Simulation summary

weberite-type GaMgNa2F7 by r²SCAN → computed bandgap 6.9 eV
cobalt monoboride in Pnma, #62, pH: 7 by a Pourbaix diagram (r2SCAN, with tabulated energies of ions and oxides) → Pourbaix decomposition energy at pH 7 and 1.23 V 4.46 eV per atom, atomic fraction lost to dissolution or gas evolution at pH 7 and 1.23 V (excluding O and H) 50 %, volume ratio of oxygen-containing solid products to the parent phase at pH 7 and 1.23 V 2.0